First-principles data

## As5 Ga2 Ru3 (space group I-43m)
HSE06 hybrid DFT results
calculated smallest valence-to-conduction band separation at the same k-point: 1.09 eV

## Bi2 Cl1 O4 Tb1 (space group P4/mmm)
HSE06 hybrid DFT results
remark: 4f levels left out
calculated smallest valence-to-conduction band separation at the same k-point: 2.83 eV
calculated electronic band gap E_g with SOC included: 2.24 eV

## Co1 Ga1 S3 (space group R3m)
HSE06 hybrid DFT results
calculated smallest valence-to-conduction band separation at the same k-point: 2.22 eV

## Cd1 O3 Pt1 (space group R-3)
HSE06 hybrid DFT results
calculated smallest valence-to-conduction band separation at the same k-point: 3.00 eV

## Al5 Bi1 Mg3 Te9 (space group P1)
HSE06 hybrid DFT results
calculated smallest valence-to-conduction band separation at the same k-point: 2.02 eV
calculated electronic band gap E_g with SOC included: 1.90 eV

## Bi3O2S2I (space group P4mm)
r²SCAN+D4 results
calculated smallest valence-to-conduction band separation at the same k-point: 1.35 eV

## BaZn3(NH2)3ClF4 (space group P1)
HSE06 hybrid DFT results
calculated smallest valence-to-conduction band separation at the same k-point: 5.07 eV
calculated electronic band gap E_g with SOC included: 5.01 eV
calculated density: 3.39 g/cm³
formation energy with respect to competing phases: 48 meV atom⁻¹

## NaBiS2 (sodium bismuth sulfide) (space group P41212)
r²SCANh results
calculated smallest valence-to-conduction band separation at the same k-point: 1.98 eV
calculated density: 5.11 g/cm³
lab value: NaBiS2 (alloy, Fm-3m): band gap = 1.4 eV (nanostructure, optical absorption)

## ZnSO4 (zinc sulphate) (space group I-4)
HSE06 hybrid DFT results
calculated smallest valence-to-conduction band separation at the same k-point: 7.09 eV
calculated density: 2.82 g/cm³
formation energy with respect to competing phases: -66 meV atom⁻¹
lab value: ZnSO4 (zinkosite, Pnma): density = 3.883 g/cm³ (298 K)

## MgHgSc2S4Cl2 (space group C2/m)
HSEsol results
calculated smallest valence-to-conduction band separation at the same k-point: 3.25 eV
calculated electronic band gap E_g with SOC included: 2.89 eV
calculated density: 3.35 g/cm³
formation energy with respect to competing phases: 64 meV atom⁻¹

## CaNb2Se4 (space group Pbcm)
HSE06 hybrid DFT results
calculated smallest valence-to-conduction band separation at the same k-point: 1.21 eV
calculated electronic band gap E_g with SOC included: 1.01 eV

## Ba2 Nb2 O9 Rh1 Tl1 (space group P-3m1)
HSE06 hybrid DFT results
calculated smallest valence-to-conduction band separation at the same k-point: 2.89 eV

## KMgB3O6 (space group C2221)
HSE06 hybrid DFT results
calculated smallest valence-to-conduction band separation at the same k-point: 6.15 eV

## Li4Ca4Sb3As (space group P-62m)
HSE06 hybrid DFT results
calculated smallest valence-to-conduction band separation at the same k-point: 1.71 eV
calculated electronic band gap E_g with SOC included: 1.58 eV

## Ca2RuO4 (space group Pbca)
HSE06 hybrid DFT results
calculated smallest valence-to-conduction band separation at the same k-point: 2.08 eV
calculated electronic band gap E_g with SOC included: 1.98 eV

## Lu1 O3 Ti1 (space group R-3)
HSE06 hybrid DFT results
calculated smallest valence-to-conduction band separation at the same k-point: 2.61 eV

## Cs2 Cu1 Na1 O28 Ta8 Y4 (space group C2)
HSE06 hybrid DFT results
calculated smallest valence-to-conduction band separation at the same k-point: 3.66 eV
calculated density: 6.70 g/cm³

## CdAs2 (cadmium diarsenide) (space group I4122)
HSE06 hybrid DFT results
calculated smallest valence-to-conduction band separation at the same k-point: 1.49 eV
calculated electronic band gap E_g with SOC included: 0.91 eV
lab value: band gap = 1.0 eV (298 K)

## Ca3AlAs3 (space group Pnma)
HSE06 hybrid DFT results
calculated smallest valence-to-conduction band separation at the same k-point: 1.32 eV

## Ag3TaS4 (space group P-43m)
HSE06 hybrid DFT results
calculated smallest valence-to-conduction band separation at the same k-point: 2.41 eV
calculated electronic band gap E_g with SOC included: 1.70 eV

## SrZnO2 (strontium zinc oxide) (space group Pnma)
HSE06 hybrid DFT results
calculated smallest valence-to-conduction band separation at the same k-point: 3.85 eV
calculated electronic band gap E_g with SOC included: 3.85 eV
calculated density: 5.57 g/cm³
formation energy with respect to competing phases: 0 meV atom⁻¹
lab value: SrZnO2 (Pnma): band gap = 3.95 eV (nanostructure, optical absorption edge)

## Ce1 O16 Ti7 (space group Cm)
HSE06 hybrid DFT results
calculated smallest valence-to-conduction band separation at the same k-point: 3.24 eV

## K3PO4 (space group Pnma)
HSE06 hybrid DFT results
calculated smallest valence-to-conduction band separation at the same k-point: 5.82 eV

## Cs2 Ni1 S1 Te2 (space group P-1)
HSE06 hybrid DFT results
calculated smallest valence-to-conduction band separation at the same k-point: 1.61 eV
calculated electronic band gap E_g with SOC included: 1.61 eV